{"formula": "Au3AgIn", "sg": "P3m1", "xc": "GGA-PBE", "formation enthalpy [eV per atom]": -0.07}
{"formula": "MgZnF4(100)", "sg": "Cmmm", "case": "10.1 Å thick", "xc": "GGA-PBE", "calculated energy band gap [eV]": 4.14}
{"formula": "rock-salt TiN", "sg": "Fm-3m", "xc": "WC", "average DOS within approximately ±0.2 eV of the Fermi level [states/eV per atom]": 0.406, "⟨v_F⟩ [10⁵ m/s]": 7.276}
{"formula": "In2GaP3", "sg": "I-4m2", "case": "(100) surface, 6.1 Å film", "xc": "LDA", "remark": "doubtful: it includes the strain energy of another functional's geometry", "surface energy σ [J/m^2]": 0.89}
{"formula": "CaBi2O4", "sg": "Imma", "case": "Si substituting for Bi (4-fold site), 1 in 8", "xc": "vdW-DF", "remark": "doubtful", "net magnetic moment of the simulation cell (spin only) [Bohr magnetons]": 0.004, "highest spin moment of any atom [Bohr magnetons]": 0.001}
{"formula": "In2PSb(11-20)", "sg": "P3m1", "case": "6.5 Å thick", "xc": "MACE-MPA-0 (machine-learned potential)", "surface energy σ [J/m^2]": 0.35}
{"formula": "PtPb", "sg": "P63/mmc", "xc": "GGA-PBEsol", "average DOS within approximately ±0.4 eV of the Fermi level [states/eV per atom]": 0.452}
{"formula": "Ge7Si3", "sg": "Imm2", "case": "neutral Si vacancy (next to 2 Ge and 2 Si), 30-atom cell, Si-rich", "xc": "GGA-PBEsol", "remark": "doubtful", "E_f [eV]": 2.59}
{"formula": "low cristobalite (SiO2)", "case": "(100) slab, 5.0 Å thick", "xc": "revTPSS", "remark": "doubtful: it includes the strain energy of another functional's geometry", "surface energy σ [J/m^2]": 0.65, "observed": "SiO2 (amorphous): mean surface energy = 0.259 J/m² (296 K, heat of solution)"}
{"formula": "rock-salt BaS", "sg": "Fm-3m", "case": "(110) surface, 13.7 Å film", "xc": "GGA-PBEsol", "conduction band minimum below the vacuum level [eV]": 2.10, "observed": "BaS (cubic, Fm-3m): electron affinity = 0.84 eV (800 K)"}
{"formula": "millerite (NiS)", "case": "(11-20) slab, 4.7 Å thick", "xc": "GGA-PBEsol", "surface energy σ [J/m^2]": 0.89}
{"formula": "ZnPt", "case": "film, in (001) orientation,, ca. 7 Å thick, outermost platinum exchanged for mercury", "xc": "r²SCAN", "remark": "doubtful", "average DOS within approximately ±0.2 eV of the Fermi level [states/eV per atom]": 0.439}
{"formula": "zinc blende MgSe", "sg": "F-43m", "xc": "vdW-DF", "atomic volume [Å3/atom]": 28.2}
{"formula": "Bi2As2Se3Te3", "sg": "Pm", "xc": "PET-OMAD-S+D3(BJ) (machine-learned potential)", "compression modulus [GPa]": 51}
{"formula": "Na2Zn2S3(010)", "sg": "P21/c", "case": "7.1 Å thick", "xc": "GGA-PBEsol", "calculated E_g (direct) [eV]": 2.402, "observed": "bulk Na2Zn2S3 (C2/c): band gap = 3.6 eV (powder, diffuse reflectance)"}
{"formula": "Li2SiO3(110)", "sg": "Cmc21", "case": "13.7 Å thick", "xc": "GGA-PBE", "conduction band minimum below the vacuum level [eV]": 2.38}